Simulation summary

Crystal & Symmetry & System & Method & Result & observed \\
\hline
lutetium orthotantalate & P-4m2, #115 & at 1.5 GPa & PET-OMAD-S (machine-learned potential) & atomic volume 11.0 Å3/atom & LuTaO4 (P2/c) at ambient pressure: volume = 11.92 Å³/atom (diffraction) \\
Ni$_{4}$Ag$_{5}$Sn$_{3}$ & P3m1, #156 & at 4.5 GPa & PET-OMat-S (machine-learned potential) & atomic volume 15.8 Å3/atom & - \\
HfZrO4 & P21/c & - & DFT-PBEsol & atomic volume 12.6 Å3/atom & - \\
monoclinic ordered MgTe₀.₂₅Se₀.₂₅S₀.₅ & Cm, No. 8 & - & revPBE & ΔE$_{f}$ -1.21 eV atom⁻¹ & - \\
PtIrNi2Si2 & P3m1 & - & PET-OMat-S (machine-learned potential) & ΔE$_{f}$ -0.48 eV atom⁻¹ & - \\
YScGaN$_{3}$ & P3m1, #156 & - & SevenNet-l3i5 (machine-learned potential) & incompressibility 187 GPa & - \\
FePtNi$_{6}$ & Fm-3m, #225 & -1.5% uniaxial strain along [111] & EAM (force field) & atomic volume 11.0 Å3/atom & - \\
hcp elemental tin & - & - & DFT-r2SCAN & DOS near E$_{F}$ (about ±0.2 eV) 0.476 states/eV per atom; average band velocity magnitude at E$_{F}$ 13.50 10⁵ m/s; ΔE vs. the cubic diamond phase 231.4 meV atom⁻¹ & - \\
ZrMoC2 & R-3m & at 9 GPa & SCAN & computed band gap E$_{g}$ 0.00 eV & - \\
La$_{2}$CoNi$_{7}$Zn$_{2}$ & P-6m2, #187 & +3% biaxial strain in the (0001) plane, other dimensions held & DFT-r2SCAN & DOS near E$_{F}$ (about ±0.4 eV) 0.811 states/eV per atom; spin polarization near the Fermi level -42.63 %; highest spin magnetic moment among all atomic sites 1.663 Bohr magnetons & - \\
LuInSi$_{2}$O$_{7}$ & C2, #5 & - & LAK & computed E$_{g}$ (direct) 4.065 eV & - \\
demicheleite-(Cl) (bismuth thiochloride) & Pnma, #62 & -4.5% uniaxial strain along [010], other dimensions held & PBEsol+D3(BJ) & computed E$_{g}$ (direct) 1.939 eV & unstrained BiSCl (SbSI type, Pnma): band gap = 1.89 eV \\